Computed values

Calculations on the (100) surface of tetragonal Al2Cu4Ag (I4/mmm, tetragonal) (4.5 Å film) with HISS (remark: doubtful) yield a density of states within about 0.2 eV of the Fermi level of 0.191 states/eV per atom. Calculations on neutral H in an interstitial position (H_i) in hexagonal Al2RhZr6 (P-62m, hexagonal) (27-atom cell) with DFT (LDA) yield a density of states within about 0.4 eV of the Fermi level of 0.985 states/eV per atom. Calculations on a sheet of ordered BiSbTe1.5Se1.5 with DFT-r2SCAN yield a mean electron mass of 0.13 m_e. Calculations on monoclinic ordered Cu2ZnSn0.5Ge0.5Se4 (C2, monoclinic) with DFT-PBEsol yield an energy of mixing from Cu2ZnSnSe4 and Cu2ZnGeSe4 in the I-4 structure of 3.146 meV/atom. With DFT-PBEsol, we obtain for monoclinic Ag2SeO3 (P21/c, monoclinic) a lattice constant a of 4.785 Å, a lattice constant b of 9.675 Å, a lattice constant c of 7.311 Å and a β of the conventional cell of 92.08 °. Experimentally, Ag2SeO3 (P21/c) has a = 4.854, b = 10.332, c = 6.956 Å (diffraction, on the paper's own axes). With DFT-PBEsol, we obtain for L12 AlNi3 a density of states within about 0.4 eV of the Fermi level of 0.963 states/eV per atom, a spin polarisation near the Fermi level of -23.79 % and a largest spin moment on one atom of 0.239 μB. When AlNi3 (Pm-3m) is measured, the ordered moment is 0.075 μB (cubic Cu3Au type (L1_2), for Ni, magnetisation). Calculations on Cr incorporated on the Sc sublattice (CrSc) in hexagonal delafossite CuScO2 (12.5% Cr) with DFT (LDA) yield a net spin moment of the cell of 3 μB and a largest spin moment on one atom of 3.003 μB. Calculations on the (110) surface of Cs2Zn2STe2 (C2/m) (12.4 Å film) with DFT-r2SCAN yield an ionization energy of 3.9 eV. Calculations on a neutral Te-on-Se antisite in CdSnSeTe (R3m) (28-atom cell, from the pure elements) with rev-vdW-DF2 yield a defect formation energy of 0.1 eV. Calculations on tetragonal Co2IrNb (P4/mmm, tetragonal) with BLYP yield a density of states within about 0.4 eV of the Fermi level of 0.910 states/eV per atom. With DFT-HSE06, we obtain for a neutral missing O atom (VO) (site 3 of 4) in monoclinic Ti3GeO8 (P2, monoclinic) (24-atom cell, from the pure elements) a defect formation energy of 4.1 eV. With DFT-r2SCAN, we obtain for a neutral vanadium antisite on the Li site in tetragonal VLiN2 (I-42d, tetragonal) (40-atom cell, from the pure elements) a defect formation energy of 0.2 eV. With DFT-r2SCAN, we obtain for the (010) surface of MgNi5P2 (Immm) (15.9 Å film) a work function of 4.1 eV. With HSEsol, we obtain for a sheet of h-BN (P63/mmc) (3 layers) an electron affinity of 1.1 eV. Experiment gives BN (cubic, F-43m) an electron affinity of -0.3 eV. Calculations on cubic Cr23C6 (Fm-3m, cubic) with SevenNet-0 (machine-learned potential) yield an energy of formation of -0.2 eV/atom. When it is measured, the formation enthalpy is -87.2 kcal/mol (298 K). Calculations on the (100) surface of tetragonal ZnCuPt2 (I4/mmm, tetragonal) (4.0 Å film) with r2SCAN+SOC yield a density of states within about 0.2 eV of the Fermi level of 0.583 states/eV per atom.